When rocksalt InAs (Fm3̄m, #225) (external pressure of 1 GPa) is calculated with r²SCAN, the a is 5.661 Å, the volumetric mass density is 6.947 g/cc, the average nearest-neighbour interatomic distance is 2.830 Å, the min. As–1NN distance is 2.830 Å, the largest As–ligand distance in the first coordination shell is 2.830 Å and the relative change in volume ΔV/V0 is -1.334 %. Experiment gives InAs (F-43m) at ambient pressure a density of 5.66 g/cm³ (given as specific gravity).

We ran r²SCAN+rVV10 on CrRuBr6 (C2/m) and found that its volumetric mass density is 5.015 g/cc, its average nearest-neighbour interatomic distance is 2.501 Å, its a is 6.291 Å, its lattice constant b is 11.22 Å, its cell parameter along the c axis is 6.290 Å and its lattice parameter β (conventional cell) is 109.3 deg.

When Rh4CoSi2 (R-3m) (spins parallel) is calculated with r²SCAN (remark: doubtful), the average volume per atom is 13.4 Å3/atom.

When the potassium titanium telluride KTiTe₂ (R3m, #160) is calculated with TPSS, the magnetic moment per atom is 0.25 Bohr magnetons per atom.

When the Ti-Fe-Al compound Ti₂Fe₃Al (P4/mmm, #123) (ε_[001] = +1%, uniaxial) is calculated with EAM (force field), the average volume per atom is 14.0 Å3/atom.

When UIr (P21/c) (+4.5% uniaxial strain along [010]) is calculated with CHGNet 0.3.0 (machine-learned potential), the average volume per atom is 20.6 Å3/atom. Experiment gives unstrained UIr (P21) a volume of 20.57 Å³/atom (diffraction).

When the barium tin telluride Ba₂SnTe₃ (C2/c, #15) (ε_biax = +0.75% in the (001) plane) is calculated with HSE, the average volume per atom is 41.1 Å3/atom.

We ran PET-OMat-S (machine-learned potential) on Mn₆Al₂BC (R3̄m, #166) and found that its polycrystalline shear modulus in the Voigt-Reuss-Hill approximation is 92.77 GPa, its isotropic Young's modulus in the Voigt–Reuss–Hill (VRH) scheme is 233.4 GPa, its second-order elastic constant C11 is 276.2 GPa, its second-order elastic constant C12 is 90.59 GPa, its second-order elastic constant C13 is 113.9 GPa and its second-order elastic constant C33 is 258.3 GPa.

We ran mBEEF on the cesium manganese fluoride Cs₂MnF₆ (P3̄m1, #164) (ε_biax = +2% in the (0001) plane) and found that its magnetic moment per atom is 0.33 Bohr magnetons per atom.

When the Ru-Ni-Al compound RuNi₂Al₃ (P3̄m1, #164) is calculated with r²SCAN, the a is 4.106 Å, the cell parameter along the c axis is 5.052 Å, the volumetric mass density is 6.740 g/cc and the average nearest-neighbour interatomic distance is 2.504 Å.

When the lithium lutetium sulfide LiLuS₂ (R3̄m, #166) (ε_biax = -3% in the (0001) plane) is calculated with LDA, the hole effective mass mh* harmonically averaged over directions is 0.484 m₀, the energy difference ΔE with respect to the unstrained lattice is 17.88 meV per atom and the average in-plane stress (σxx + σyy)/2 (tensile > 0) is -5.167 GPa.

When Ti₂RhNiAg₂Al₂ (P4̄m2, #115) is calculated with GGA-PBEsol, the calculated bandgap energy is 0.00 eV.

When Rb4Te3Se (Pm) (-1.5% biaxial strain in the (001) plane) is calculated with GLLB-SC, the calculated bandgap energy is 1.85 eV.

When Ca₂HFBr₂ (P4̄m2, #115) is calculated with r²SCANh, the calculated bandgap energy is 5.52 eV.

When BaAgAsO₄ (P4̄2c, #112) is calculated with SevenNet-0+D3(BJ) (machine-learned potential), the average volume per atom is 21.9 Å3/atom.

We ran HISS on the Mn-Ir-Pt compound MnIrPt₆ (I4/mmm, #139) (ε_biax = -1.2% in the (001) plane) and found that its calculated bandgap energy is 0.00 eV.

When the lanthanum indium oxide La₂InO₂ (I4/mmm, #139) is calculated with GGA-PBEsol, the density of states within about 0.2 eV of the Fermi energy is 0.973 states/eV per atom.

When the Sc-Au-Li-Al compound ScAuLiAl (F4̄3m, #216) is calculated with BLYP, the hole effective mass mh* harmonically averaged over directions is 0.441 m₀.

When ordered Sn₀.₅Ge₀.₅Se (R3̄m, #166) is calculated with GGA-PBEsol, the average volume per atom is 23.7 Å3/atom.

We ran vdW-DF-cx on the palladium niobium selenide PdNb₂Se₆ (C2/m, #12) (ε_biax = -0.75% in the (100) plane) and found that its density of states within about 0.2 eV of the Fermi energy is 0.537 states/eV per atom.

When Ti8SiC3 (R-3m) (+2.4% biaxial strain in the (10-10) plane) is calculated with GGA-PBEsol, the density of states within about 0.4 eV of the Fermi energy is 0.732 states/eV per atom, the energy difference ΔE with respect to the unstrained lattice is 10.16 meV per atom and the average in-plane stress (σxx + σyy)/2 (tensile > 0) is 4.610 GPa.

When the Co-Cu-Al compound Co₂Cu₄Al (C2/m, #12) ((001) biaxial strain, ε∥ = -3%, ε⊥ = 0) is calculated with PBEsol+DMFT, the calculated bandgap energy is 0.00 eV.

When the manganese rhodium germanide Mn₂Rh₃Ge (P3̄m1, #164) (external pressure of 6 GPa) is calculated with rVV10, the magnetic moment per atom is 1.49 Bohr magnetons per atom.

When the Cr-Pt-Cu compound CrPt₂Cu (P4/mmm, #123) is calculated with r²SCAN, the volumetric mass density is 15.19 g/cc, the average nearest-neighbour interatomic distance is 2.659 Å, the a is 2.765 Å, the cell parameter along the c axis is 7.229 Å and the mean Cu-site bond distance (CN = 12) is 2.692 Å.